DFT results

hexagonal LaCl3 in P63/m by PBE+D3(BJ) → cell volume per atom 26.0 Å³ per atom
orthorhombic SiO2 (silica) in Pccn, +2% isotropic strain within the (100) plane by PBEsol → cell volume per atom 14.2 Å³ per atom [expt.: unstrained SiO2 (P3221): volume = 12.55 Å³/atom (diffraction)]
Hf5CN4 in R-3m, -1.2% biaxial strain in the (0001) plane by PBEsol → cell volume per atom 11.4 Å³ per atom
tetragonal Si2CGe in I-42d by PET-OMat-S (machine-learned potential) → cell volume per atom 15.1 Å³ per atom
orthorhombic Mg6SeTe5 in Cmmm, +0.8% isotropic strain within the (001) plane by r²SCAN → cell volume per atom 25.6 Å³ per atom
alpha-PbF2 in Pnma by r²SCAN → cell volume per atom 16.0 Å³ per atom [expt.: volume = 16.01 Å³/atom (diffraction)]
trigonal Ge2SbInSe5 in P3m1 by r²SCAN+rVV10 → cell volume per atom 24.6 Å³ per atom
orthorhombic La2TiO5, -2% isotropic strain within the (010) plane by r²SCAN → cell volume per atom 15.1 Å³ per atom [expt.: unstrained La2TiO5 (Pnma): volume = 15.47 Å³/atom (diffraction)]
tetragonal ordered Cs0.5Rb0.5Au in P4/mmm by PBE → cell volume per atom 39.3 Å³ per atom
MgSnP2 in R3m by r²SCAN → cell volume per atom 25.0 Å³ per atom
wurtzite indium antimonide, +2% isotropic strain within the (10-10) plane by PET-MAD-S 1.6 (machine-learned potential) → cell volume per atom 35.9 Å³ per atom [expt.: unstrained InSb (F-43m): volume = 33.85 Å³/atom (diffraction)]
hexagonal Zr3C in P6_322 by PBE → cell volume per atom 19.1 Å³ per atom
HgIn in R-3m by LDA → cell volume per atom 23.7 Å³ per atom [expt.: volume = 24.34 Å³/atom (diffraction)]
shandite Ni3Pb2S2, +2% isotropic strain within the (0001) plane by r²SCAN → cell volume per atom 18.2 Å³ per atom [expt.: unstrained Ni3Pb2S2 (R-3m): volume = 17.51 Å³/atom (diffraction)]
rhombohedral Al2NP in R3m by PET-MAD-S 1.6 (machine-learned potential) → cell volume per atom 14.9 Å³ per atom
orthorhombic GeSi2O6 in C222, +1.6% isotropic strain within the (001) plane by PBE → cell volume per atom 15.1 Å³ per atom
tetragonal SnSi2CGe2 in I-4m2 by PET-OMat-S (machine-learned potential) → cell volume per atom 19.4 Å³ per atom
InGaZnO4 in R3m, -1% uniaxial strain along [0001] by PET-OMat-S (machine-learned potential) → cell volume per atom 12.1 Å³ per atom
hexagonal InAl3C3 in P-6m2, -0.75% uniaxial deformation along [1-100] by PBE → cell volume per atom 13.7 Å³ per atom
monoclinic NbWV2O8 in P2/m, -0.75% uniaxial deformation along [100] by PBE → cell volume per atom 11.0 Å³ per atom
monoclinic AlB3N4 in C2/m by PBE+D3(BJ) → cell volume per atom 9.7 Å³ per atom
cubic ZrS2 (zirconium disulfide) in Fm-3m by PBEsol → cell volume per atom 19.7 Å³ per atom
monoclinic B6N5P in Cm by LDA → cell volume per atom 10.6 Å³ per atom
rhombohedral In2CTe in R-3m, at 0.5 GPa by PET-OMAD-S (machine-learned potential) → cell volume per atom 19.8 Å³ per atom
orthorhombic FeSi2 (iron disilicide) in Fmmm by PBEsol → cell volume per atom 12.0 Å³ per atom [expt.: FeSi2 (P4/mmm): volume = 12.47 Å³/atom (diffraction)]
orthorhombic Ba2SrTi3O9 in Cmmm, -2.4% uniaxial deformation along [010] by rigid-ion Morse (force field) → cell volume per atom 12.4 Å³ per atom
wurtzite aluminum antimonide, at 0.5 GPa by PBE → cell volume per atom 29.9 Å³ per atom [expt.: AlSb (F-43m) at ambient pressure: volume = 28.86 Å³/atom (diffraction)]
Ni2Cu3 in C2/m, -1.2% biaxial strain in the (001) plane by PBE → cell volume per atom 11.3 Å³ per atom
trigonal In3AlN3As in P3m1 by PBEsol → cell volume per atom 16.6 Å³ per atom
cubic Co (cobalt) in Fm-3m, +2.4% isotropic strain within the (001) plane by PBE → cell volume per atom 11.2 Å³ per atom [expt.: unstrained Co (Fm-3m): volume = 11.13 Å³/atom (291 K, diffraction)]
BaSr2MgGe2O8 in P-3m1 by PBE → cell volume per atom 14.4 Å³ per atom
monoclinic CdZnW2O8 in P2, at 5 GPa by PBEsol → cell volume per atom 11.4 Å³ per atom